{"formula": "B2 Nb4 O1 Sn1", "sg": "#187", "xc": "DFT (PBEsol)", "average volume per atom [A^3/atom]": 13.9}
{"formula": "Cd1 In1 P1 S1", "sg": "#160", "case": "ε_[0001] = -2.4%, uniaxial", "xc": "DFT (r2SCAN)", "average volume per atom [A^3/atom]": 25.3}
{"formula": "Al1 Ga3 Sb4", "sg": "#6", "xc": "PET-OMat-S (machine-learned potential)", "average volume per atom [A^3/atom]": 30.1}
{"formula": "Ni5 Ta1", "sg": "#216", "case": "ε_[111] = +2.4%, uniaxial", "xc": "DFT (r2SCAN)", "average volume per atom [A^3/atom]": 11.7}
{"formula": "N2 S6 V1", "sg": "#146", "case": "+1.5% biaxial strain parallel to (0001)", "xc": "rVV10", "average volume per atom [A^3/atom]": 18.4}
{"formula": "Pb2 S2 Sn1 Te1", "sg": "#164", "case": "ε_[0001] = +1.2%, uniaxial", "xc": "WC", "average volume per atom [A^3/atom]": 27.3}
{"formula": "Hf1 Ti2", "sg": "#187", "xc": "DFT (PBEsol)", "average volume per atom [A^3/atom]": 18.1}
{"formula": "MgAgInAl", "sg": "Cm", "xc": "DFT (r2SCAN)", "average volume per atom [A^3/atom]": 21.0}
{"formula": "As1 Bi1 La2", "sg": "#166", "xc": "DFT (r2SCAN)", "average volume per atom [A^3/atom]": 33.1}
{"formula": "Cu1 La1 Se2", "sg": "#51", "xc": "hybrid DFT (HSE06)", "average volume per atom [A^3/atom]": 27.5, "experiment": "Cu1 La1 Se2 (P21/c): volume 23.06 Å³/atom (diffraction)"}
{"formula": "davemaoite (CaSiO3)", "sg": "#221", "case": "ε_[001] = -1%, uniaxial", "xc": "hybrid DFT (HSE06)", "average volume per atom [A^3/atom]": 9.0, "experiment": "unstrained CaSiO3 (P-1): volume 12.18 Å³/atom (diffraction)"}
{"formula": "C2 S1 Se1 Zr4", "sg": "#187", "xc": "DFT-LDA", "average volume per atom [A^3/atom]": 15.3}
{"formula": "Ge", "case": "at 1 gigapascals", "xc": "DFT (PBEsol)", "average volume per atom [A^3/atom]": 22.5, "experiment": "Ge (Fd-3m) at ambient pressure: volume 22.64 Å³/atom (298 K, diffraction)"}
{"formula": "Ca1 N1 P1 Zn1", "sg": "#129", "xc": "vdW-DF-cx", "average volume per atom [A^3/atom]": 15.5}
{"formula": "BiSeCl", "sg": "P3m1", "xc": "r2SCAN+D3(BJ)", "average volume per atom [A^3/atom]": 29.8}
{"formula": "NaCl-type InP", "case": "ε_[111] = -0.75%, uniaxial", "xc": "GFN1-xTB (tight binding)", "average volume per atom [A^3/atom]": 20.0, "experiment": "unstrained InP (F-43m): volume 25.03 Å³/atom (diffraction)"}
{"formula": "InAl2P2As", "sg": "P3m1", "case": "+1.5% biaxial strain in the (10-10) plane", "xc": "DFT (PBEsol)", "average volume per atom [A^3/atom]": 23.3}
{"formula": "Bi1 Br6 Hg1 Rb1", "sg": "#149", "xc": "DFT (r2SCAN)", "average volume per atom [A^3/atom]": 39.3}
{"formula": "cubic ZrO2", "xc": "PET-OMat-S (machine-learned potential)", "average volume per atom [A^3/atom]": 11.2, "experiment": "volume 11.34 Å³/atom (diffraction)"}
{"formula": "CuPN2", "sg": "I-42d", "case": "-1.2% uniaxial strain along [001]", "xc": "DFT-LDA", "average volume per atom [A^3/atom]": 9.2}
{"formula": "K1 S2 Y1", "sg": "#166", "xc": "DFT (r2SCAN)", "average volume per atom [A^3/atom]": 25.9, "experiment": "volume 25.54 Å³/atom (293 K, diffraction)"}
{"formula": "Pb3 S4 Sn1", "sg": "#166", "case": "+1.2% biaxial strain parallel to (0001)", "xc": "hybrid DFT (HSE06)", "average volume per atom [A^3/atom]": 26.4}
{"formula": "H2 Mg2 O3", "sg": "#164", "case": "ε_[11-20] = -1%, uniaxial", "xc": "rVV10", "average volume per atom [A^3/atom]": 8.6}
{"formula": "Ru3 Sb2 Ti2", "sg": "#160", "xc": "DFT (PBEsol)", "average volume per atom [A^3/atom]": 16.5}